## wurtzite ZnS in P63mc, -3% biaxial strain in the (11-20) plane
PBEsol results
isotropic Poisson ratio (VRH): 0.340
isotropic aggregate VP: 5.538 km s⁻¹
polycrystalline shear wave velocity: 2.726 km s⁻¹
ΘD (elastic): 344.1 K
measured: unstrained ZnS (F-43m): transverse speed of sound 2.776 km/s (295 K, Voigt-Reuss-Hill average of measured elastic constants); unstrained ZnS (P63mc): Poisson's ratio 0.31 (single crystal); unstrained ZnS (phase not stated): longitudinal speed of sound 5.51 km/s, Debye temperature 315 K

## zinc-blende CdS in F-43m, +3% biaxial strain in the (001) plane
PBE results
volume per atom: 26 Å³/atom
measured: unstrained CdS (F-43m): volume 24.81 Å³/atom (diffraction)

## YKO₂ in R3̄m, at the lattice parameters of KLaO₂
LAK results
theoretical minimum direct band gap: 3.924 eV

## rock salt RbBr in Fm3̄m
GW (G0W0 from PBE) results
theoretical minimum direct band gap: 6.947 eV
measured: band gap 7.4 eV (rocksalt)

## famatinite Cu3SbS4 in I-42m, +2.25% shear strain between [110] and [001]
PBEsol results
mean nearest-neighbor separation: 2.284 angstrom
minimum first-shell distance around Cu: 2.257 angstrom
longest Cu bond length in the first coordination shell: 2.267 angstrom

## Li in Fm3̄m
PBE results
volume per atom: 20 Å³/atom
measured: volume 21.35 Å³/atom (diffraction)

## TiSb₂ in I4/mcm, +1.5% biaxial (001) strain at constant perpendicular cell length
vdW-DF2 results
strain-induced change in total energy: 5.974 meV/atom
mean in-plane normal stress in the tension-positive convention: 2.113 GPa

## Zr₂Nb₂CN in P4mm
r2SCAN results
E_f: -0.7 eV per atom

## Ni₂LaP₂ in I4/mmm
PBEsol results
a-axis lattice constant: 3.962 angstrom
cell parameter along the c axis: 9.502 angstrom
density ρ: 7.087 g/cm3
mean nearest-neighbor separation: 2.440 angstrom
measured: a = 4.007, c = 9.632 Å (diffraction)

## HfZrAlN3 in I4mm
PBEsol results
elastic modulus C33: 506.0 GPa
elastic modulus C44: 174.3 GPa
direction-averaged Drude plasma frequency: 5.510 eV
basal-plane Drude plasma energy ħω_p: 6.600 eV
intraband plasma frequency ωp (E ∥ c): 1.987 eV
orientation-averaged ρλ product: 13.55 10⁻¹⁶ Ω m²

## Al₃P₂N in Cmc2₁
HSE06@PBE results
theoretical Eg: 2.7 eV

## AuLaGe in P6₃mc
PBE results
theoretical Eg: 0.0 eV

## LiTlGe in F-43m
vdW-DF-cx results
volume per atom: 23 Å³/atom

## cubic TaKO₃, under an applied pressure of 4 GPa
PBEsol results
polycrystalline shear modulus in the Voigt-Reuss-Hill approximation: 134.2 GPa
isotropic Young's modulus in the Voigt–Reuss–Hill (VRH) scheme: 335.0 GPa
elastic modulus C11: 493.4 GPa
elastic modulus C12: 85.84 GPa
elastic modulus C44: 100.9 GPa
measured: TaKO3 (Pm-3m) at ambient pressure: shear modulus 124 GPa, Young's modulus 316 GPa, C44 107.1 GPa; TaKO3 (cubic perovskite, Pm-3m) at ambient pressure: C11 434.4 GPa (single crystal, Brillouin scattering); TaKO3 (cubic, Pm-3m) at ambient pressure: C12 103 GPa (single crystal, 298 K)

## VWN in P4/nmm
PBEsol results
electronic density of states near the Fermi level (within about 0.2 eV): 0.421 states/eV per atom
polycrystalline shear modulus in the Voigt-Reuss-Hill approximation: 161.9 GPa
isotropic Young's modulus in the Voigt–Reuss–Hill (VRH) scheme: 416.6 GPa
elastic modulus C11: 575.6 GPa
elastic modulus C12: 290.0 GPa
elastic modulus C13: 172.7 GPa

## B2 MgY in Pm-3m, +0.8% uniaxial strain along [110]
AM05 results
electronic density of states near the Fermi level (within about 0.2 eV): 1.243 states/eV per atom
mean Fermi speed: 2.925 10⁵ m/s
direction-averaged Drude plasma frequency: 3.835 eV
orientation-averaged ρλ product: 11.26 10⁻¹⁶ Ω m²
strain-induced change in total energy: 0.283 meV/atom
longitudinal stress in uniaxial tension (+) or compression (−): 0.458 GPa

## AlB2-type NbB₂, uniaxially strained by -1% along [0001]
PBEsol results
mean ε_trans: 0.274 %

## C15 Al₂Lu
PBEsol+SOC results
volume per atom: 19 Å³/atom

## antifluorite Li₂O, -1% (001) biaxial strain
GW (G0W0 from PBEsol) results
theoretical minimum direct band gap: 8.067 eV

## Be₂TeS in P4̄m2
PBE results
volume per atom: 18 Å³/atom

## LiBa₃ in Fm3̄m
PET-OMAD-S (machine-learned potential) results
remark: doubtful: the cell and its end members may not have kept one structure
ΔH_mix from the Im3̄m end members Ba and Li: 101.9 meV/atom

## NaN₃ in R3̄m
HSE06@PBE results
theoretical minimum direct band gap: 5.768 eV

## B2AsSb in P-4m2, -1.5% biaxial strain in the (001) plane
PBE0 results
theoretical minimum direct band gap: 2.261 eV

## α-Ta2C in P-3m1, -2.4% biaxial strain in the (0001) plane
WC results
remark: doubtful
mean Fermi speed: 3.932 10⁵ m/s

## cubic InP in F4̄3m, under an applied pressure of 2 GPa
PET-MAD-S 1.6 (machine-learned potential) results
volume per atom: 25 Å³/atom
measured: InP (F-43m) at ambient pressure: volume 25.03 Å³/atom (diffraction)

## Sn₂BaSb₂ in P3̄m1
PBEsol results
volume per atom: 34 Å³/atom

## CaCAs₂ in R3̄m
PET-OMat-S (machine-learned potential) results
E_f: 0.2 eV per atom

## rock salt MgS in Fm3̄m, uniaxially strained by -1.5% along [110]
PBEsol results
compression modulus: 81 GPa
measured: MgS (Fm-3m): bulk modulus 78.9 GPa (powder, high-pressure equation of state)

## Al4P3N in R3m
PET-MAD-S 1.6 (machine-learned potential) results
elastic modulus C44: 50.06 GPa
isotropic Poisson ratio (VRH): 0.275
calculated Vickers hardness (empirical relation): 7.690 GPa
isotropic aggregate VP: 8.106 km s⁻¹
polycrystalline shear wave velocity: 4.513 km s⁻¹
ΘD (elastic): 572.6 K

## MgNaAs in P4/nmm
PET-OMAD-S (machine-learned potential) results
elastic modulus C44: 13.66 GPa
isotropic Poisson ratio (VRH): 0.258
isotropic aggregate VP: 4.386 km s⁻¹
polycrystalline shear wave velocity: 2.506 km s⁻¹
ΘD (elastic): 292.5 K

## TaHfC₂ in P4/nmm, 2/2 superlattice
PBE results
volume per atom: 12 Å³/atom

## Ti₂Co in Fm3̄m
PBEsol results
remark: without LO-TO splitting
maximum zone-center phonon frequency (no LO-TO splitting): 275 cm^-1